compound & symmetry & system & functional & remark & result & measured \\
\hline
Ti$_3$AsN & P6$_3$/mmc, #194 & - & PET-OMat-S (machine-learned potential) & without LO-TO splitting & top optical phonon 774 cm⁻¹ & - \\
Ti5Pb & Cmmm & - & DFT-r2SCAN & - & density 6.786 g/cm³; mean distance to the nearest neighbour 2.852 Å; lattice constant a 4.095 Å; lattice constant b 13.22 Å; lattice constant c 4.036 Å; mean distance from the Pb site to its 12 nearest neighbours 3.008 Å & - \\
YAg$_2$Si$_2$ & I4/mmm, #139 & - & BEEF-vdW & - & bulk modulus 95 GPa & - \\
zinc-blende AlN & - & +4.5% axial strain along [001] at fixed cross-section & DD-RSH-CAM & - & calculated smallest direct gap 5.729 eV & AlN (F-43m): smallest direct gap = 5.93 eV (film, spectroscopic ellipsometry) \\
Zn$_4$P$_2$IBr & I$\bar{4}$, #82 & - & DFT-HSE06 & - & calculated smallest direct gap 2.766 eV & - \\
Cu$_3$S$_2$ & R32, #155 & - & DFT (LDA) & - & energy of formation -0.24 eV per atom & - \\
ScHfZr$_2$ & P4/mmm, #123 & - & DFT-HSE06 & - & energy of formation 0.09 eV per atom & - \\
Ti$_2$AgCu & P4mm, #99 & - & DFT-PBEsol & - & volume 15.1 Å³ per atom & - \\
AgHg$_2$GaS$_4$ & I$\bar{4}$2m, #121 & +2% (001) biaxial strain, out-of-plane dimension fixed & DFT-HSE06 & - & calculated smallest direct gap 1.095 eV; energy relative to the unstrained cell 7.444 meV/atom; mean in-plane stress, positive in tension 2.390 GPa & - \\
ordered Mg$_{0.8}$Hg$_{0.2}$O & I4/m, #87 & - & mBEEF & - & energy of formation -2.32 eV per atom & - \\
Ge3As4 & P-43m & - & r2SCAN0 & - & calculated band gap 1.40 eV & - \\
BaAu$_2$AgZn$_2$ & P$\bar{3}$m1, #164 & - & DFT-PBEsol & - & lowest optical phonon at the zone centre (negative if imaginary) 50.33 cm⁻¹; resistivity from phonons at 300 K (in the basal plane) 10.63 μΩ cm; resistivity from phonons at 300 K (along c) 39.89 μΩ cm; electron-phonon coupling constant λ 0.280; electrons' mean free path at 300 K 13.23 nm & - \\
IrRh & Pmmn, #59 & - & PBEsol+DMFT & - & largest lasting moment of a d shell in the paramagnet 0.096 μB; largest instantaneous moment of a d shell 1.292 μB; mass enhancement of the quasiparticles 1.108 & - \\
Hg$_3$S$_2$Se & P$\bar{4}$m2, #115 & - & DFT-PBEsol & without LO-TO splitting & top optical phonon 262 cm⁻¹ & - \\
BaHfF$_6$ & R$\bar{3}$m, #166 & - & r2SCAN+D3(BJ)-ATM & doubtful & hole mass (harmonic mean over directions) 3.227 m_e & - \\
Cu2Ga2Ge & P-3m1 & - & DFT-HSE06 & - & calculated band gap 0.00 eV & - \\
Mg$_2$La$_2$Ag$_2$Si$_3$Ge & C2, #5 & - & HISS & - & calculated band gap 0.00 eV & - \\
Hf2RuN3 & Immm & - & DFT-r2SCAN & without LO-TO splitting & top optical phonon 608 cm⁻¹ & - \\
Ru$_2$PtAl$_3$ & Cmmm, #65 & pressure: 1.5 GPa & HSE03 & - & density of states within about 0.2 eV of the Fermi level 0.162 states/eV per atom & - \\
TiSn2 & I4/mcm & - & DFT-r2SCAN & - & lattice constant a 6.900 Å; lattice constant c 5.798 Å; density 6.865 g/cm³; mean distance to the nearest neighbour 2.888 Å; mean distance from Ti to its 10 nearest neighbours 2.890 Å & - \\
LiBF$_4$ & Cmcm, #63 & - & DFT-PBEsol & - & lowest optical phonon at the zone centre (negative if imaginary) 26.57 cm⁻¹ & - \\
GaAl$_2$PBi$_2$ & Imm2, #44 & - & DFT-HSE06 & - & calculated smallest direct gap 0.196 eV & - \\
AgCaAsO$_4$ & I$\bar{4}$, #82 & - & DFT-PBEsol & - & hole mass (harmonic mean over directions) 2.668 m_e; shear modulus (Hill average) 11.27 GPa; Young's modulus (Hill average) 31.07 GPa; elastic constant C11 54.18 GPa; elastic constant C12 46.66 GPa & - \\
ScAg$_2$Si$_2$ & I4/mmm, #139 & - & PET-OMat-S (machine-learned potential) & - & lowest optical phonon at the zone centre (negative if imaginary) 84.65 cm⁻¹ & - \\
Hg2Zn3Se4Te & R3m & - & DFT-HSE06 & - & calculated band gap 0.66 eV & - \\
Hf2ZrAl & P4/mmm & - & DFT-PBEsol & - & resistivity times mean free path, ρλ (mean over directions) 14.30 10⁻¹⁶ Ω m²; resistivity times mean free path, ρλ (in the basal plane) 14.76 10⁻¹⁶ Ω m²; resistivity times mean free path, ρλ (along c) 13.48 10⁻¹⁶ Ω m²; Poisson's ratio (Hill average) 0.258; longitudinal speed of sound in a polycrystal 4.490 km/s; transverse speed of sound in a polycrystal 2.566 km/s & - \\
Fe$_2$CoNiPd$_4$P$_4$ & I$\bar{4}$2m, #121 & - & DFT-PBEsol & - & density of states within about 0.4 eV of the Fermi level 0.399 states/eV per atom; shear modulus (Hill average) 73.61 GPa; Young's modulus (Hill average) 197.9 GPa; highest zone-centre vibration of the computed cell 461.5 cm⁻¹; energy of mixing from FeCoPd2P2 and FeNiPd2P2 in the P-4m2 structure -8.326 meV/atom; Poisson's ratio (Hill average) 0.344 & - \\
Ti$_2$TaCu$_3$ & P2/m, #10 & at the lattice parameters of Ti$_2$TaAl$_3$ & HSE12+SOC & - & density of states within about 0.2 eV of the Fermi level 0.753 states/eV per atom & - \\
CdZnSSe & Pmm2 & - & PBE0 & - & calculated band gap 2.65 eV & Cd0.5Zn0.5S0.5Se0.5 (wurtzite, P63mc): band gap = 2.45 eV (film, 300 K, optical transmission) \\
L21 MnPd$_2$In & - & +1.5% (001) biaxial strain, out-of-plane dimension fixed & LAK & - & density of states within about 0.2 eV of the Fermi level 0.402 states/eV per atom; mean Fermi velocity 8.753 10⁵ m/s; spin polarisation near the Fermi level -16.31 %; largest spin moment on one atom 4.222 μB & unstrained MnPd2In (cubic, Fm-3m): ordered moment = 4.3 μB (for Mn, 4.2 K) \\
ZrFe$_5$ & F$\bar{4}$3m, #216 & - & r2SCAN+rVV10 & - & net moment 1.95 μB per atom & - \\
Zn6S2TeSe3 & P1 & - & DFT-r2SCAN & - & volume 22.5 Å³ per atom & - \\